Simulation summary

Task: estimate the GGA-PBE result for MoO₆Te (space group Pmn2₁) (remark: doubtful).
Answer: electronic DOS in a window of about ±0.4 eV centered on the Fermi energy 0.188 states/eV per atom

Q: What does PET-OMAD-S (machine-learned potential) give for RhCu2Al6 (space group P2/m)?
A: The Voigt–Reuss–Hill shear modulus is 53.04 GPa, the VRH-averaged elastic modulus E is 136.5 GPa, the VRH Poisson's ratio is 0.286, the aggregate compressional wave velocity VP is 6.277 km/s, the transverse wave speed cT in a polycrystalline solid is 3.434 km/s and the elastic Debye temperature θD is 451.7 K.

Q: What does rev-vdW-DF2 give for Mn2OSeI2 (space group Pmm2)?
A: The D_calc is 5.150 g cm⁻³, the avg. NN distance rNN is 2.420 Å, the a is 3.523 Å, the cell length b is 4.884 Å, the unit-cell parameter c is 8.595 Å and the mean first-shell distance ⟨R⟩ for the Mn site is 2.397 Å.

Experimentally, Au3In (Pmmn) has a volume of 17.98 Å³/atom (diffraction).
Q: What does PET-MAD-S 1.6 (machine-learned potential) give for Au₃In (space group Fm3̄m)?
A: The cell volume per atom is 18.5 Å³/atom.

Task: estimate the PET-OMAD-S (machine-learned potential) result for InAl2P2As (space group Imm2).
Answer: Voigt–Reuss–Hill shear modulus 34.00 GPa and VRH-averaged elastic modulus E 88.11 GPa

Q: What does BLYP give for CoMnSc (space group Imma) (applied [010]–[001] shear of +3.38%) (remark: not the ground state)?
A: The electronic DOS in a window of about ±0.2 eV centered on the Fermi energy is 0.911 states/eV per atom, the spin polarization near the Fermi level is 4.48 % and the largest on-site spin moment is 0.897 μ_B.

Task: estimate the DFT-LDA result for AlB₂N₄Sc (space group P3m1).
Answer: computed Eg 1.83 eV

Q: What does rigid-ion Morse (force field) give for GeMg₂O₆Ti (space group R3) (uniaxial strain ∥ [0001]: -0.8%)?
A: The E_strained − E_unstrained is 0.529 meV per atom and the uniaxial normal stress (compression negative) is -2.054 GPa.

Q: What does PBE+rVV10L give for 1H-AlCaSi (space group P6̄m2) (remark: without LO-TO splitting)?
A: The ω_max(Γ) is 447 cm-1.

Task: estimate the GGA-PBEsol result for a two-dimensional structure of Br₆Mg₂Sn.
Answer: computed Eg 2.88 eV

Task: estimate the GGA-PBEsol result for GeSiV₂Zr₂ (space group P4mm).
Answer: D_calc 6.585 g cm⁻³, avg. NN distance rNN 2.603 Å, a 3.667 Å, unit-cell parameter c 7.222 Å and mean first-shell distance ⟨R⟩ for the Zr site 2.953 Å

Experimentally, Zr (P63/mmc) has a volume of 23.28 Å³/atom (diffraction).
Task: estimate the GGA-PBE result for α-zirconium.
Answer: cell volume per atom 23.4 Å³/atom

Q: What does GGA-PBE give for Li4AgCuBi2 (space group R3m)?
A: The heat of formation is -0.33 eV per atom.

Task: estimate the GGA-PBE result for MgNiO₄Pd₂ (space group C2/m).
Answer: magnetization M 0.01 μ_B/atom

Q: What does r²SCAN give for Br₃Cl₃Cs₂Sn₂ (space group Pmm2)?
A: The heat of formation is -1.55 eV per atom.

Q: What does GLLB-SC give for BeMgSe₂ (space group P6₃mc)?
A: The electron effective mass is 0.24 m_e.

Task: estimate the optB86b-vdW result for Co₂PdRuSi₈ (space group Pmmm).
Answer: electronic DOS in a window of about ±0.4 eV centered on the Fermi energy 0.317 states/eV per atom

Task: estimate the DFT-LDA result for AsGaP₂S₆ (space group P2₁) (lattice fixed to that of GaAsP₂Se₆).
Answer: computed lowest direct bandgap 1.053 eV

Task: estimate the r²SCAN result for alpha-CsSnI3 (space group Pm-3m).
Answer: heat of formation -1.19 eV per atom

Task: estimate the r²SCAN result for ordered Mg₀.₆Zn₀.₄O (space group I4/mmm).
Answer: electron effective mass 0.30 m_e

Q: What does r²SCAN give for ordered CdSe₀.₇₅Te₀.₂₅ (space group Cm)?
A: The cell volume per atom is 30.4 Å³/atom.

Task: estimate the GGA-PBE result for ordered Zn₀.₅Hg₀.₅S (space group P4̄m2).
Answer: computed Eg 0.59 eV

Task: estimate the SCAN result for HfFeGe (space group P-62m) (-3% biaxial strain in the (10-10) plane).
Answer: computed Eg 0.00 eV

Q: What does GGA-PBEsol give for ordered Si₁.₅Ge₀.₅C (space group P3m1)?
A: The heat of formation is 0.04 eV per atom.